First-principles data

r²SCAN gives NaMnGeF₇ (#34) a heat of formation of -2.82 eV per atom.
r²SCAN+D4 gives ZrGeTe₃ (#62) a heat of formation of -0.63 eV per atom.
r²SCAN predicts that CrNiRh (#123) has a heat of formation of -0.04 eV per atom.
r²SCAN predicts that KLi6WO6 (R-3m) has a heat of formation of -2.11 eV per atom.
GGA-PBE gives MgHf₂Pd₂ (#127) a heat of formation of -0.55 eV per atom.
r²SCAN+rVV10 predicts that ZnMnS2 (P3m1) has a heat of formation of -1.02 eV per atom.
r²SCAN predicts that Ba₉Pd (#71) has a heat of formation of -0.06 eV per atom.
r²SCAN gives Co₂VO₆ (#136) a heat of formation of -1.66 eV per atom.
r²SCAN gives LiNi3O4 (I4/mmm) a heat of formation of -1.33 eV per atom.
GGA-PBE predicts that La2Pt2Pb (P4/mbm) has a heat of formation of -1.03 eV per atom.
r²SCAN gives CoMn(CO₃)₂ (#14) a heat of formation of -1.56 eV per atom.
PBE0 gives matlockite-type strontium chloride fluoride (#129) a heat of formation of -3.44 eV per atom.
r²SCAN gives Mg₃Pd₃Sn₄ (#229) a heat of formation of -0.43 eV per atom.
GGA-PBEsol predicts that LaPtCu (#194) has a heat of formation of -0.69 eV per atom.
r²SCAN predicts that LiMnO₃ (#9) has a heat of formation of -1.73 eV per atom.
optB86b-vdW predicts that calcium carbonate (#190) has a heat of formation of -2.38 eV per atom. As measured, CaCO3 (R-3c) has a formation enthalpy of -1207.6 kJ/mol, or -2.5032 eV/atom (298 K).
r²SCAN+D4 gives monogermane (#19) a heat of formation of 0.10 eV per atom.
r²SCAN+rVV10 predicts that Fr2TeAt6 (Fm-3m) has a heat of formation of -0.78 eV per atom.
HSE06 gives CsSrCrUO₆ (#216) a heat of formation of -2.69 eV per atom.
r²SCAN predicts that Ni7Be3Zn2 (P4/mmm) has a heat of formation of -0.29 eV per atom.
r²SCAN+rVV10 gives LiVF₃ (#155) a heat of formation of -3.08 eV per atom.
GGA-PBE predicts that BiSCl (Pnma) has a heat of formation of -0.68 eV per atom. In experiments on it, the formation enthalpy is -208 kJ/mol (give or take 0.023, at 298 K, from decomposition pressures).
HSEsol predicts that monoclinic Cu2SiS3 (Cc) has a heat of formation of -0.61 eV per atom.
r²SCAN predicts that Mg₃Ir₃Ga₂ (#115) has a heat of formation of -0.43 eV per atom.
r²SCAN predicts that ScV2Mn6Ge4 (P6/mmm) has a heat of formation of -0.17 eV per atom.
r²SCAN predicts that RbScCr₄Te₈ (#12) has a heat of formation of -0.73 eV per atom.
r²SCAN predicts that MgTa2H4 (C2/m) has a heat of formation of -0.22 eV per atom.
r²SCAN predicts that NdCuO2 (R-3m) has a heat of formation of -2.45 eV per atom.
r²SCAN+rVV10 predicts that LaZnNS (#156) has a heat of formation of -1.38 eV per atom.
r²SCAN gives K₂HgO₂ (#139) a heat of formation of -1.20 eV per atom.
r²SCAN+rVV10 predicts that TaOI₂ (#12) has a heat of formation of -1.47 eV per atom.
r²SCAN gives ScMgGa (P4/nmm) a heat of formation of -0.39 eV per atom.